Calculated properties

According to rev-vdW-DF2, TaTi₃C₂N₂ in P3m1 (on the lattice of TaMo3C2N2) has a density of states within about 0.2 eV of the Fermi level of 0.570 states/eV per atom.
According to HSE, γ-Ni₂SiO₄ (-1.5% biaxial strain in the (111) plane) (remark: without LO-TO splitting) has a top optical phonon of 865 cm-1. In experiments on unstrained Ni2SiO4 (Fd-3m), the highest zone-centre phonon is 848 cm⁻¹ (Raman).
According to r²SCAN, PtRhCu₆ in P4/mmm has an energy of formation of -0.1 eV/atom.
According to r2SCAN+rVV10, YNiP₂ in I4̄m2 has a volume of 16 Å³/atom.
At the r2SCAN+D3(BJ) level, TaWSe₃S in Pm shows a density of states within about 0.4 eV of the Fermi level of 0.464 states/eV per atom and a highest zone-centre vibration of the computed cell of 367.8 cm⁻¹.
According to HSE12s, MoN in P63/mmc has a theoretical band gap of 0.0 eV. Measurements on MoN (P63mc) find a band gap of 0 eV (a metal, no gap).
According to optB88-vdW+U, L21 GdPd₂In (+2% biaxial strain in the (001) plane, other dimensions held) has a theoretical band gap of 0.0 eV.
According to N12-SX, Pb5Se3Te2 in Immm has a theoretical band gap of 0.9 eV.